Calculations on tetragonal LiCd2GaS4 (space group I-42m) with B3LYP yield a theoretical band gap E_g of 3.37 eV.
Calculations on rhombohedral ordered In0.6Al0.4Sb0.6As0.4 (space group R3m) with DFT-PBEsol yield a theoretical band gap E_g of 0.00 eV.
Calculations on CaLaPdAu (space group Amm2) with HSEsol yield a theoretical band gap E_g of 0.00 eV.
With SCAN0, we obtain for tetragonal gallium phosphide (space group P42/mnm) a theoretical band gap E_g of 2.68 eV. Experimentally, GaP (F-43m) has a band gap of 2.26 eV (approximate).
With DD-r2SCANH, we obtain for anticotunnite lithium sulfide a theoretical band gap E_g of 5.99 eV.
Calculations on HgCd3Te4 (space group Pmm2) with HSE12 yield a theoretical band gap E_g of 1.34 eV. In the lab, Cd0.75Hg0.25Te (alloy, F-43m) shows an optical gap of 1.15 eV (film, electrodeposited as x = 0.72, annealed at 300 C with Hg loss, optical absorption).
With DFT-HSE06, we obtain for cubic HfAuIn (space group F-43m) a theoretical band gap E_g of 0.58 eV.
Calculations on TiZr2MoN4 (space group P3m1) (on the lattice of TiNb2MoN4) with DFT-PBEsol yield a theoretical band gap E_g of 0.00 eV.
With DFT (LDA), we obtain for orthorhombic NaLi2Sb (space group Amm2) a theoretical band gap E_g of 0.37 eV.
Calculations on tetragonal MgYNO (space group P4/mmm) with DFT-HSE06 yield a theoretical band gap E_g of 2.20 eV.
With mBJ, we obtain for monoclinic ordered Mg0.75Zn0.25O (space group C2/m) (+1.5% biaxial strain in the (100) plane) a theoretical band gap E_g of 5.04 eV.
With DFT (LDA), we obtain for LuPd2Sn (space group Fm-3m) (on the lattice of ScPd2Sn) a theoretical band gap E_g of 0.00 eV. Experimentally, unstrained LuPd2Sn (Fm-3m) has a band gap of 0 eV (a metal, no gap).
With AM05, we obtain for TiAu2 (space group I4/mmm) (+2.4% biaxial strain in the (100) plane) a theoretical band gap E_g of 0.00 eV.
With HISS, we obtain for Ga2PSb (space group P3m1) (-1% uniaxial strain along [1-100]) (remark: doubtful) a theoretical band gap E_g of 0.21 eV.
With HISS, we obtain for LuTiNO2 (space group I212121) a theoretical band gap E_g of 3.04 eV.
Calculations on ThTlInF6 (space group P-6) (-1.5% biaxial strain in the (0001) plane) with DD-PBE0 yield a theoretical band gap E_g of 4.28 eV.
With HISS, we obtain for rhombohedral SrPbTe2 (space group R-3m) a theoretical band gap E_g of 2.34 eV.
Calculations on orthorhombic SrCuNiZn2 (space group Cmcm) (on the lattice of SrNiAuZn2) with DFT (LDA) yield a theoretical band gap E_g of 0.00 eV.
Calculations on W3Mo5 (space group P4mm) with HSEsol+SOC yield a theoretical band gap E_g of 0.00 eV.
Calculations on tetragonal Al2SnSe (space group I-42d) (+3% biaxial strain in the (110) plane) with GW (G0W0 from HSE06) yield a theoretical band gap E_g of 1.45 eV.
Calculations on tetragonal SrMn2Bi2 (space group I4/mmm) (at 0.5 GPa) with DFT-HSE06 yield a theoretical band gap E_g of 0.54 eV.
Calculations on orthorhombic Au3Zn2Al (space group Cmmm) with HSE03 yield a theoretical band gap E_g of 0.00 eV.
With r2SCAN+SOC, we obtain for cubic BaRa3F8 (space group Pm-3m) a theoretical band gap E_g of 6.51 eV.
With r2SCAN50, we obtain for BaLu2O4 (space group Fd-3m) a theoretical band gap E_g of 7.62 eV.